DFT results

| compound | symmetry | system | measured | functional | remark | CBM depth below vacuum [eV] |
|---|---|---|---|---|---|---|
| MgGeO<sub>3</sub> | C2/m, monoclinic | (001) face, 11.5 Å film | - | DFT (PBE) | - | 4.89 |
| CdI<sub>2</sub> | R-3m, rhombohedral | freestanding sheet, 2 layers | - | r2SCAN+rVV10 | - | 3.87 |
| MoS<sub>2</sub> | - | freestanding sheet | - | r2SCAN meta-GGA | - | 4.43 |
| wurtzite ZnO | P6<sub>3</sub>mc, hexagonal | (10-10) face, 11.4 Å film | electron affinity = 4.6 eV ((10-10) face) | DFT (PBE) | - | 4.89 |
| alpha-quartz SiO<sub>2</sub> | - | (0001) face, 5.4 Å film | SiO2 (amorphous): electron affinity = 0.9 eV (300 K, approximate) | DFT (PBEsol) | - | 4.74 |
| InGa<sub>2</sub>As<sub>3</sub> | Imm2, orthorhombic | (010) face, 12.5 Å film | - | r2SCAN meta-GGA | - | 4.11 |
| zinc-blende Si<sub>0.5</sub>Ge<sub>0.5</sub> | - | (110) face, 15.7 Å film, hydrogen-capped | - | DFT (PBEsol) | - | 3.64 |
| AlBN<sub>2</sub> | P3m1, trigonal | (11-20) face, 10.0 Å film | - | HSE06@PBE | - | 2.13 |
| SnSeS | Imma | (110) surface, 10.6 Å film | - | DFT-LDA | - | 5.49 |
| cubic GaSb | - | (110) face, 6.5 Å film | electron affinity = 4.06 eV (single crystal, (110) face, photoelectric threshold minus gap) | LAK | - | 4.55 |
| HP3-SiS<sub>2</sub> | - | (110) face, 12.0 Å film | - | PBE+D3(BJ) | - | 4.31 |
| ScCu3In2O6 | C2/m | (010) surface, 4.9 Å film | - | DFT (PBEsol) | - | 3.87 |
| CaPbB₄C₄ (100) surface | #97 | slab thickness = 5.4 Å | - | DFT (PBE) | - | 3.86 |
| Ga<sub>2</sub>AlP<sub>3</sub> | P3m1, trigonal | (11-20) face, 5.7 Å film | - | DFT-LDA | - | 5.36 |
| Li<sub>3</sub>PSe<sub>4</sub> | I-42m, tetragonal | (100) face, 6.0 Å film | - | DFT (PBE) | - | 3.31 |
| SnGe | Pmna | (100) surface, 4.3 Å film, hydrogen-capped | - | r2SCAN meta-GGA | - | 3.32 |
| Hg2SeTe | Pmc21 | (010) surface, 7.7 Å film | - | HSE06 hybrid DFT | - | 4.25 |
| PbBrI | R3m, rhombohedral | freestanding sheet, 3 layers | - | rev-vdW-DF2 | doubtful | 4.67 |
| c-Si | - | (001) face, 17.8 Å film, hydrogen-capped | - | r2SCAN meta-GGA | - | 3.88 |
| ZrO<sub>2</sub> | Pca2<sub>1</sub>, orthorhombic | (100) face, 13.3 Å film | ZrO2 (phase not stated): electron affinity = 2.5 eV | r2SCAN+rVV10 | - | 3.58 |
| Ruddlesden-Popper Sr<sub>2</sub>TiO<sub>4</sub> | I4/mmm, tetragonal | (001) face, 18.8 Å film | - | DFT (PBE) | - | 1.99 |
| ordered Sn<sub>0.5</sub>Ge<sub>0.5</sub>S<sub>0.5</sub>Se<sub>0.5</sub> | Pmc2<sub>1</sub>, orthorhombic | freestanding sheet, 1 layer | - | DFT (PBE) | doubtful | 3.84 |
| ordered In<sub>0.5</sub>Al<sub>0.5</sub>N | P3m1, trigonal | (11-20) face, 8.3 Å film | - | revPBE+D3(BJ) | - | 4.18 |
| ordered Hg<sub>0.4</sub>Zn<sub>0.6</sub>S | R3m, rhombohedral | (11-20) face, 5.9 Å film | - | rev-vdW-DF2 | - | 4.33 |
| TiSiN2O | Cc | (010) surface, 8.7 Å film | - | DFT (PBEsol) | - | 3.36 |
| wurtzite AlP | P6<sub>3</sub>mc, hexagonal | (11-20) face, 3.9 Å film | - | AM05 | - | 3.64 |
| AuBr | P4<sub>2</sub>/ncm, tetragonal | freestanding sheet, 1 layer | - | HSE06@PBE | - | 2.99 |
| ordered Cd<sub>0.2</sub>Hg<sub>0.2</sub>Zn<sub>0.6</sub>S | R3m, rhombohedral | (11-20) face, 5.9 Å film | - | rev-vdW-DF2 | - | 4.11 |
| InGaSSe | R3m | sheet, 2 layers | - | HSE06 hybrid DFT | - | 4.30 |
| SrGaSiH | P3m1, trigonal | (11-20) face, 8.4 Å film | - | DFT (PBEsol) | - | 3.41 |
| Ga<sub>3</sub>P<sub>2</sub>As | P3m1, trigonal | (11-20) face, 5.8 Å film | - | DFT-LDA | - | 5.12 |
| WSSe | P-3m1, trigonal | freestanding sheet, 2 layers | - | DFT-LDA | - | 3.39 |